HSE03 run on tetragonal Cd5SeTe4 (space group No. 119), (100) surface, thickness t = 4.5 Å finished: computed smallest direct gap = 2.355 eV [observed: bulk Cd5SeTe4 (alloy, F-43m): band gap = 1.43 eV (photoluminescence)]
DFT (LDA) run on ferroelectric LiTaO3 (space group R3c), Sc substituting for Li, 1 in 8 (remark: doubtful: it includes the strain energy of another functional's geometry) finished: substitution energy = -0.45 eV
DFT (LDA) run on MgCd2ZnTe2S2 (space group Cmm2) finished: hole mass (harmonic mean over directions) = 0.262 m_e
DFT (LDA) run on hexagonal Ti7V3Si6 (space group No. 189), Mo-on-vanadium substitution, 1/6 substitution (remark: doubtful) finished: net spin moment of the cell = 2.565 μB
DFT-HSE06 run on trigonal CsRbTeSe (space group No. 156), neutral vacant Se site, 36 atoms per supercell finished: computed widest gap near the Fermi level = 1.539 eV, computed gap between filled and empty levels = 1.539 eV
DFT-r2SCAN run on trigonal YScPd (space group No. 157), Ta-on-Sc substitution, 1/9 substitution finished: substitution energy = 1.36 eV
DFT-r2SCAN run on orthorhombic Ba2CuO3 (space group No. 71), Hf-on-Ba substitution, 1/10 substitution finished: density of states within about 0.4 eV of the Fermi level = 0.190 states/eV per atom
DFT-r2SCAN run on InGaP2 (space group R-3m), (11-20) surface, 4.0 Å film finished: computed smallest direct gap = 0.999 eV [observed: bulk Ga0.5In0.5P (alloy, F-43m): band gap = 1.85 eV (direct)]